Simulation summary

compound, space group, method, result, expt.
tetragonal yttrium aluminum nitride YAlN₂, #123, DFT (r2SCAN), C13 107.7 GPa; C33 363.9 GPa; C44 159.4 GPa, -
rhombohedral GaB₄N₃P₂, #160, GFN1-xTB (tight binding), C13 89.72 GPa; C33 492.5 GPa; C44 109.5 GPa, -
rhombohedral TiSi₃C₄, #160, DFT (PBEsol), C13 83.54 GPa; C33 453.9 GPa; C44 33.09 GPa; νH 0.315, -
TiAlN2, P4/mmm, DFT (PBEsol), C13 160.1 GPa; C33 464.3 GPa; C44 196.2 GPa; νH 0.209; vL (polycrystal) 10.60 km/s; transverse sound velocity vt of the polycrystalline aggregate 6.429 km/s, -
InGaSe2, R3m, PBE+D3(BJ), C13 12.61 GPa; C33 36.63 GPa; C44 11.50 GPa, -
IrCu2, I4/mmm, DFT (PBEsol), C13 193.9 GPa; C33 231.2 GPa; C44 119.9 GPa, -
tetragonal NbSiC₂, #115, DFT (PBE), C13 141.2 GPa; C33 300.4 GPa; C44 59.39 GPa; νH 0.383; vL (polycrystal) 7.176 km/s; transverse sound velocity vt of the polycrystalline aggregate 3.123 km/s, -
tetragonal mercury lead telluride HgPbTe₂, #123, vdW-DF2, C13 14.08 GPa; C33 61.93 GPa; C44 7.93 GPa; νH 0.308; vL (polycrystal) 2.513 km/s; transverse sound velocity vt of the polycrystalline aggregate 1.323 km/s, -
ω-titanium, -, DFT (PBE), C13 55.38 GPa; C33 254.2 GPa; C44 55.02 GPa; νH 0.271; vL (polycrystal) 6.641 km/s; transverse sound velocity vt of the polycrystalline aggregate 3.724 km/s, "C13 60.8 GPa (300 K, measured polycrystal stiffness), C33 228.4 GPa (300 K, measured polycrystal stiffness), C44 70.5 GPa (300 K, measured polycrystal stiffness); Ti (P63/mmc): Poisson's ratio 0.34 (>99% pure), longitudinal speed of sound 6100 m/s (typical value), transverse speed of sound 3.12 km/s (commercially pure)"
YGaN2, P-4m2, DFT (PBE), C13 106.8 GPa; C33 160.6 GPa; C44 32.41 GPa, -
trigonal CdMg₃S₃Te, #156, DFT (PBEsol), C13 37.06 GPa; C33 76.52 GPa; C44 12.61 GPa; νH 0.364; vL (polycrystal) 4.633 km/s; transverse sound velocity vt of the polycrystalline aggregate 2.142 km/s, -
Zn3SeTe2, I-4m2, DFT (PBE), C13 34.80 GPa; C33 58.77 GPa; C44 25.16 GPa; νH 0.308; vL (polycrystal) 3.654 km/s; transverse sound velocity vt of the polycrystalline aggregate 1.924 km/s, -
trigonal HfZrS₃Se, #156, r2SCAN+rVV10, C13 8.95 GPa; C33 37.45 GPa; C44 10.37 GPa; νH 0.221, -
LiInS2, P3m1, DFT-LDA, C13 23.61 GPa; C33 59.78 GPa; C44 11.27 GPa; νH 0.334; vL (polycrystal) 4.191 km/s; transverse sound velocity vt of the polycrystalline aggregate 2.094 km/s, -
tetragonal ordered Al₀.₅Ga₀.₅P, #115, DFT (PBE), C13 56.61 GPa; C33 124.2 GPa; C44 62.31 GPa; νH 0.244; empirical-model Hv 7.415 GPa; vL (polycrystal) 6.778 km/s, -
trigonal In₂Ga₂SSe₃, #156, PBE+D3(BJ), C13 11.16 GPa; C33 37.59 GPa; C44 8.46 GPa; νH 0.266, -
trigonal GaBP₂, #156, revPBE, C13 36.87 GPa; C33 282.0 GPa; C44 61.52 GPa; νH 0.203; empirical-model Hv 11.06 GPa; vL (polycrystal) 7.417 km/s, -
tetragonal Cu₂CN₂, #139, WC, C13 110.7 GPa; C33 230.4 GPa; C44 16.69 GPa; νH 0.401; vL (polycrystal) 5.682 km/s; transverse sound velocity vt of the polycrystalline aggregate 2.306 km/s, -
SnSi5C6, P3m1, DFT (PBEsol), C13 62.43 GPa; C33 498.7 GPa; C44 130.7 GPa, -
Ga4TeSe2S, P3m1, DFT-LDA, C13 11.69 GPa; C33 35.74 GPa; C44 8.88 GPa; νH 0.254, -
tetragonal B₂NP, #115, DFT (PBE), C13 108.4 GPa; C33 492.4 GPa; C44 239.9 GPa, -
β1-NiZn, #123, DFT (PBEsol), C13 155.3 GPa; C33 201.3 GPa; C44 122.3 GPa; νH 0.315; vL (polycrystal) 5.473 km/s; transverse sound velocity vt of the polycrystalline aggregate 2.844 km/s, -
rhombohedral ordered AlP₀.₅As₀.₅, #160, DFT (PBEsol), C13 42.20 GPa; C33 153.4 GPa; C44 37.39 GPa, -
Na2AgI3, P-3m1, DFT (PBEsol), C13 17.65 GPa; C33 32.89 GPa; C44 12.31 GPa; νH 0.319; vL (polycrystal) 2.752 km/s; transverse sound velocity vt of the polycrystalline aggregate 1.420 km/s, -